First-principles data

* rock-salt PbSe [Fm-3m]: LDA mean atomic volume 27.0 A^3/atom [observed: volume = 28.71 Å³/atom (diffraction)]
* RbNaO [P4/nmm, tetragonal]: PBEsol mean atomic volume 22.4 A^3/atom